Calculated properties

Calculations on SrHfN2O8 (P-3, trigonal) with HSE12 yield an onset of strong absorption (10 per μm) of 6.391 eV, a reflectance at 589 nm of 8.534 %, a refractive index at 589 nm of 1.825, an extinction coefficient at 589 nm of 0.000, a refractive index at 193 nm of 2.377 and an extinction coefficient at 193 nm of 0.177.

With GW (G0W0@PBEsol), we obtain for Mg2PbZnTe4 (Pm, monoclinic) (+1.5% uniaxial strain along [100], other dimensions held) an onset of strong absorption (10 per μm) of 2.549 eV, a reflectance at 589 nm of 26.80 %, a refractive index at 589 nm of 3.147, an extinction coefficient at 589 nm of 0.008, a refractive index at 193 nm of 1.704 and an extinction coefficient at 193 nm of 2.139.

Calculations on Ti2Al3InN6 (P1, triclinic) with HSE06 yield an onset of strong absorption (10 per μm) of 1.216 eV, a reflectance at 589 nm of 37.09 %, a refractive index at 589 nm of 2.249, an extinction coefficient at 589 nm of 1.935, a refractive index at 193 nm of 2.410 and an extinction coefficient at 193 nm of 2.152.

Calculations on B-type Y2O3 (at 10 GPa) with r²SCAN yield an onset of strong absorption (10 per μm) of 5.633 eV, a reflectance at 589 nm of 11.93 %, a refractive index at 589 nm of 2.055, an extinction coefficient at 589 nm of 0.000, a refractive index at 193 nm of 2.673 and an extinction coefficient at 193 nm of 0.492. As measured, Y2O3 (B-type, C2/m) at ambient pressure has a refractive index of 1.97 (at 589 nm, only one index listed).

With HSE06, we obtain for AgCuIn2S4 (I-42m, tetragonal) (+1.12% shear strain between [001] and [110]) an onset of strong absorption (10 per μm) of 2.941 eV, a reflectance at 589 nm of 19.28 %, a refractive index at 589 nm of 2.548, an extinction coefficient at 589 nm of 0.197, a refractive index at 193 nm of 2.446 and an extinction coefficient at 193 nm of 1.273.

Calculations on Sn3PbO8 (Pm, monoclinic) (+1% biaxial strain in the (001) plane) with HSE06 yield an onset of strong absorption (10 per μm) of 3.144 eV, a reflectance at 589 nm of 15.77 %, a refractive index at 589 nm of 2.317, an extinction coefficient at 589 nm of 0.033, a refractive index at 193 nm of 2.125 and an extinction coefficient at 193 nm of 0.639.

Calculations on SiNH6F (R3m, rhombohedral) (at 0.5 GPa) with r²SCAN+D3(BJ) yield an onset of strong absorption (10 per μm) of 7.111 eV, a reflectance at 589 nm of 5.047 %, a refractive index at 589 nm of 1.579, an extinction coefficient at 589 nm of 0.000, a refractive index at 193 nm of 1.904 and an extinction coefficient at 193 nm of 0.024.

Calculations on N (Pa-3, cubic) with mTASK yield an onset of strong absorption (10 per μm) of 10.27 eV, a reflectance at 589 nm of 2.094 %, a refractive index at 589 nm of 1.338, an extinction coefficient at 589 nm of 0.000, a refractive index at 193 nm of 1.414 and an extinction coefficient at 193 nm of 0.000. In experiments on N2 (Pa-3), the refractive index is 1.22 (film, at 632.8 nm, 20 K).

With r²SCAN, we obtain for InAl4BP6 (Cm, monoclinic) an onset of strong absorption (10 per μm) of 3.332 eV, a reflectance at 589 nm of 27.75 %, a refractive index at 589 nm of 3.226, an extinction coefficient at 589 nm of 0.044, a refractive index at 193 nm of 1.632 and an extinction coefficient at 193 nm of 2.940.

With PBEsol, we obtain for Na2GeSSe2 (Cmc21) (on the lattice of Ag2GeSSe2) an onset of strong absorption (10 per μm) of 2.197 eV, a reflectance at 589 nm of 25.89 %, a refractive index at 589 nm of 3.047, an extinction coefficient at 589 nm of 0.260, a refractive index at 193 nm of 2.095 and an extinction coefficient at 193 nm of 1.478.

With r²SCAN+D3(BJ), we obtain for InSbSSe2 (P3m1, trigonal) (+0.5% uniaxial strain along [11-20]) an onset of strong absorption (10 per μm) of 1.762 eV, a reflectance at 589 nm of 48.10 %, a refractive index at 589 nm of 4.632, an extinction coefficient at 589 nm of 1.994, a refractive index at 193 nm of 1.058 and an extinction coefficient at 193 nm of 1.637.

With HSE06, we obtain for Ba5Sb2OSe (P4/mmm, tetragonal) (on the lattice of Ba5Bi2OSe) an onset of strong absorption (10 per μm) of 2.063 eV, a reflectance at 589 nm of 27.49 %, a refractive index at 589 nm of 3.112, an extinction coefficient at 589 nm of 0.510, a refractive index at 193 nm of 1.404 and an extinction coefficient at 193 nm of 1.385.

With r²SCAN, we obtain for Mg5HgS4Se2 (P3m1, trigonal) an onset of strong absorption (10 per μm) of 3.587 eV, a reflectance at 589 nm of 14.85 %, a refractive index at 589 nm of 2.243, an extinction coefficient at 589 nm of 0.141, a refractive index at 193 nm of 2.692 and an extinction coefficient at 193 nm of 1.610.

With DSH, we obtain for Cs2LiAlH6 (Fm-3m) (on the lattice of Rb2LiAlH6) an onset of strong absorption (10 per μm) of 6.311 eV, a reflectance at 589 nm of 10.03 %, a refractive index at 589 nm of 1.927, an extinction coefficient at 589 nm of 0.000, a refractive index at 193 nm of 3.078 and an extinction coefficient at 193 nm of 0.314.

With r²SCAN, we obtain for SrO (P63/mmc, hexagonal) (+1% biaxial strain in the (11-20) plane) an onset of strong absorption (10 per μm) of 4.198 eV, a reflectance at 589 nm of 10.74 %, a refractive index at 589 nm of 1.975, an extinction coefficient at 589 nm of 0.000, a refractive index at 193 nm of 1.757 and an extinction coefficient at 193 nm of 0.862. When unstrained SrO (Fm-3m) is measured, the refractive index is 1.871 (at 589 nm).

With r²SCAN, we obtain for SrPb2Te3 (P-3m1) an onset of strong absorption (10 per μm) of 2.174 eV, a reflectance at 589 nm of 43.37 %, a refractive index at 589 nm of 4.839, an extinction coefficient at 589 nm of 0.299, a refractive index at 193 nm of 0.914 and an extinction coefficient at 193 nm of 1.304.